DFT results

polydymite (trinickel tetrasulfide)
functional: PET-OMat-S (machine-learned potential)
volume: 15.0 Å³/atom
experimental value: volume 16.05 Å³/atom (diffraction)

ScBaBO<sub>3</sub>F<sub>2</sub> in P-62c, no. 190
functional: DFT-PBEsol
hole mass (harmonic mean over directions): 4.070 m_e
shear modulus (Hill average): 32.20 GPa
Young's modulus (Hill average): 83.47 GPa
elastic constant C11: 122.5 GPa
elastic constant C12: 74.76 GPa

Rh<sub>3</sub>La<sub>4</sub> in I-43d, no. 220, +1.5% biaxial strain in the (110) plane
functional: DFT (r2SCAN)
volume: 26.2 Å³/atom
experimental value: unstrained Rh3La4 (I-43d): volume 25.70 Å³/atom (diffraction)

Pb2Ga2Te5 in P-3m1
functional: r²SCAN+SOC
theoretical band gap: 0.00 eV

CsTe<sub>2</sub>Se<sub>6</sub> in R-3m, no. 166
functional: DFT (r2SCAN)
formation energy: -0.09 eV/atom

VTaN<sub>2</sub> in P3m1, no. 156
functional: PET-MAD-S 1.6 (machine-learned potential)
volume: 11.3 Å³/atom

LuBi2O4Cl in P4/mmm, -1% biaxial strain in the (001) plane
functional: PET-OMat-S+D3(BJ) (machine-learned potential)
volume: 16.0 Å³/atom
experimental value: unstrained LuBi2O4Cl (P4/mmm): volume 16.18 Å³/atom (diffraction)

tetragonal germanium oxide
functional: DFT-PBE
lattice constant a: 4.467 Å
lattice constant c: 2.894 Å
density: 6.017 g/cm³
mean distance to the nearest neighbour: 1.892 Å
experimental value: a = 4.39, c = 2.86 Å (rutile), density 6.28 g/cm³ (rutile, 298 K)